DFT results

With PET-MAD-S 1.6 (machine-learned potential), we obtain for calcium copper oxide (CaCuO2) in Cmcm, orthorhombic an atomic volume of 12 Å³ per atom.
With r2SCAN+rVV10, we obtain for Ruddlesden–Popper dipotassium nickel tetrafluoride (remark: not the ground state) an atomic volume of 15 Å³ per atom. Experiment gives it a volume of 14.99 Å³/atom (diffraction).
With r2SCAN meta-GGA, we obtain for yttrium disilicide in P6/mmm, hexagonal an atomic volume of 19 Å³ per atom. As measured, it has a volume of 17.71 Å³/atom (diffraction).
Calculations on HfTiPd2Ge4 in P4mm with r2SCAN+SOC yield an atomic volume of 16 Å³ per atom.
With SG4, we obtain for In5AlAs3PSb2 in Pm, monoclinic an atomic volume of 29 Å³ per atom.
With PET-OMAD-S (machine-learned potential), we obtain for the Y-Pd-Cu compound Y6PdCu5 in Cmmm, orthorhombic an atomic volume of 20 Å³ per atom.
Calculations on Ti4Mn4VFe3Al4 in P-43m, cubic with MACE-MPA-0 (machine-learned potential) yield an atomic volume of 13 Å³ per atom.
Calculations on ordered ZnLuAl0.5Ga0.5SeTe3 in P1, triclinic with r2SCAN meta-GGA yield an atomic volume of 32 Å³ per atom.
With PET-MAD-S 1.6 (machine-learned potential), we obtain for the Pd-Au-Ag compound PdAu4Ag4 in I4/mmm, tetragonal an atomic volume of 17 Å³ per atom.
With DFT (PBEsol), we obtain for the Au-Ag-Cd-Sn compound Au4Ag2CdSn2 in Cm, monoclinic an atomic volume of 19 Å³ per atom.
Calculations on tantalum molybdenum rhenium sulfide (TaMo3ReS10) in Cm, monoclinic with PET-MAD-S 1.6+D3(BJ) (machine-learned potential) yield an atomic volume of 18 Å³ per atom.
With DFT (PBEsol), we obtain for Ba2Sn2S3O3 in Fmmm, orthorhombic an atomic volume of 19 Å³ per atom.
Calculations on the V-Fe-Al compound V4Fe5Al in P4/mmm, tetragonal with PET-OMat-S (machine-learned potential) yield an atomic volume of 12 Å³ per atom.
Calculations on the Ta-Sn compound TaSn2 in P6422, hexagonal with r2SCAN meta-GGA yield an atomic volume of 21 Å³ per atom. In the lab, TaSn2 (Fddd) shows a volume of 22.04 Å³/atom (diffraction).
With r2SCAN meta-GGA, we obtain for ordered Mg0.25Hg0.75S in P-4m2, tetragonal (remark: doubtful: two programs disagree under PBEsol) an atomic volume of 25 Å³ per atom.
With PET-OMat-S (machine-learned potential), we obtain for niobium chromium telluride (NbCrTe5) in P21/m, monoclinic an atomic volume of 28 Å³ per atom.
With r2SCAN meta-GGA, we obtain for scandium copper germanide (Sc2CuGe2) in C2/m, monoclinic an atomic volume of 17 Å³ per atom.
Calculations on HfNbZr2Ti4As4 in Amm2, orthorhombic with HSE06 hybrid DFT yield an atomic volume of 17 Å³ per atom.
With rVV10, we obtain for calcium thorium bromide (CaThBr6) in Pmma, orthorhombic an atomic volume of 30 Å³ per atom.
With r2SCAN meta-GGA, we obtain for CuAuSn in F-43m an atomic volume of 19 Å³ per atom.
With r2SCAN meta-GGA, we obtain for Ga4Al2PSb4As in P1 an atomic volume of 26 Å³ per atom.
With HSE06 hybrid DFT, we obtain for Sc2Mn3Zn2Cd2 in Fmm2 an atomic volume of 16 Å³ per atom.
Calculations on strontium zinc aluminum silicide (SrZn2AlSi) in I4mm, tetragonal with r2SCAN meta-GGA yield an atomic volume of 20 Å³ per atom.
With optB88-vdW, we obtain for barium fluosilicate in Fm-3m, cubic an atomic volume of 20 Å³ per atom. In experiments on BaSiF6 (R-3m), the volume is 13.08 Å³/atom (diffraction).